Calculated properties

Within SevenNet-l3i5 (machine-learned potential), AlGa2N2P (Imm2) is found to have a bulk modulus of 91 GPa.
Within BEEF-vdW, ordered Hf0.25Zr0.75Si2 (#6) is found to have a theoretical band gap of 0.00 eV.
AgLi2Sc (#225) (lattice fixed to that of ScAgZn2) was studied in DFT (LDA), where its density of states within about 0.2 eV of the Fermi level equals 1.312 states/eV per atom and its mean Fermi velocity equals 2.539 10⁵ m/s.
Within DFT (PBEsol), Ag2Co2Ir3 (#8) (-1.6% (001) biaxial strain) is found to have a volume of 13.6 Å³/atom.
Within DFT (PBEsol), CuPtSn6 (#148) is found to have an energy of formation of -0.12 eV/atom.
Within HSE06+D3(BJ), Br4C4S3 (#2) is found to have an energy of formation of 0.07 eV/atom.
Within DFT (r2SCAN), AgAlF6 (#148) (uniaxial [0001] strain of -3%, laterally clamped) is found to have a theoretical band gap of 0.00 eV.
CaCu2Sn2 (#12) was studied in DFT (PBEsol), where its lowest optical phonon at the zone centre (negative if imaginary) equals 98.04 cm⁻¹.
Within PET-OMat-S (machine-learned potential), NiPt2Si3Zr3 (#156) is found to have an energy of formation of -0.94 eV/atom.
Within DFT (PBEsol), Au6Si (#123) is found to have a volume of 17.2 Å³/atom.
Within DFT (PBEsol), L12 Fe3Ga ([111] axis strained uniaxially by -2.25%) is found to have a density of states within about 0.2 eV of the Fermi level of 0.570 states/eV per atom, a mean Fermi velocity of 2.646 10⁵ m/s, a spin polarisation near the Fermi level of 0.89 %, a largest spin moment on one atom of 2.284 μB, a magnetocrystalline anisotropy (positive for an easy axis) of -0.014 meV/atom and a magnetocrystalline anisotropy per volume (positive for an easy axis) of -0.194 MJ/m³. As measured, unstrained Fe3Ga (Fm-3m) has an ordered moment of 1.7 μB (for Fe).
Within DFT (r2SCAN), CaSnO3 (R-3) is found to have a volume of 13.5 Å³/atom. Measurements on CaSnO3 (R-3) find a volume of 13.29 Å³/atom (diffraction).
Within mBEEF, Hg4MgSSe4 (#160) (remark: doubtful: it includes the strain energy of another functional's geometry) is found to have an energy of formation of -0.43 eV/atom.
AgGa2InSc4 (#166) (at 16 gigapascals) was studied in DFT (r2SCAN), where its density of states within about 0.2 eV of the Fermi level equals 0.735 states/eV per atom.
Within optB88-vdW, LiPd2Zn (#225) is found to have a volume of 13.8 Å³/atom.
Zn6STe5 (P3m1) was studied in DFT (r2SCAN), where its energy of formation equals -0.59 eV/atom.
Within DFT (r2SCAN), Ag2Au4Y (#139) (+1% (001) biaxial strain) is found to have a strain normal to the (001) plane of -0.955 %.
Within hybrid DFT (HSE06), silica (#141) (uniaxial [100] strain of +1%, laterally clamped) is found to have a theoretical smallest direct gap of 7.443 eV. Measurements on unstrained SiO2 (P42/mnm) find an optical gap of 8.75 eV (single crystal, 290 K, optical absorption threshold).
Within DFT (PBEsol), FeNi7B4 (Cmm2) (+1.5% shear strain between [001] and [010]) is found to have a net moment of 0.15 μB/atom.
Mo3Ta3W2 (#47) was studied in DFT (LDA) (remark: doubtful: it includes the strain energy of another functional's geometry), where its energy of formation equals -0.12 eV/atom.
Within LDA+U, ordered Mg0.5Zn0.5O (#156) (uniaxial [11-20] strain of +3%, laterally clamped) is found to have a theoretical smallest direct gap of 2.292 eV. When Mg0.5Zn0.5O (alloy, P63mc) is measured, the band gap is 4.5 eV (film).
Within DFT (r2SCAN), Cr3Fe (#223) (remark: doubtful) is found to have a Poisson's ratio (Hill average) of 0.295, a longitudinal speed of sound in a polycrystal of 7.653 km/s, a transverse speed of sound in a polycrystal of 4.123 km/s and an elastic Debye temperature of 615.8 K.
Fe2NiPd3Pt2 (#25) was studied in EAM (force field), where its lowest optical phonon at the zone centre (negative if imaginary) equals 75.47 cm⁻¹.
Within DFT (PBEsol), Al3N9OSi5 (#57) is found to have a mean electron mass of 0.33 m_e.
LuCuSSe (C2/m) was studied in PET-OMat-S+D3(BJ) (machine-learned potential), where its energy of formation equals -1.32 eV/atom.
MnAu8Cu2 (C2/m) was studied in DFT (r2SCAN), where its volume equals 16.3 Å³/atom.
AsIn6NP4 (#156) was studied in SevenNet-l3i5 (machine-learned potential), where its volume equals 25.0 Å³/atom.
CuO6PbPt2 (#65) was studied in hybrid DFT (HSE06), where its net moment equals 0.10 μB/atom.
In2STe2 (#166) was studied in rev-vdW-DF2, where its density of states within about 0.2 eV of the Fermi level equals 0.405 states/eV per atom.
Within DFT (r2SCAN), Ca3Mn2N4 (#12) (moments aligned ferromagnetically) (remark: doubtful: it includes the strain energy of another functional's geometry) is found to have an energy of formation of -0.81 eV/atom.
Within PET-MAD-S 1.6 (machine-learned potential), CuRuSr2Zn6 (#12) is found to have a lowest optical phonon at the zone centre (negative if imaginary) of 51.65 cm⁻¹.
Within PBEsol+DMFT, ReNbS4 (R3m) is found to have a largest lasting moment of a d shell in the paramagnet of 0.183 μB, a largest instantaneous moment of a d shell of 1.693 μB and a mass enhancement of the quasiparticles of 1.059.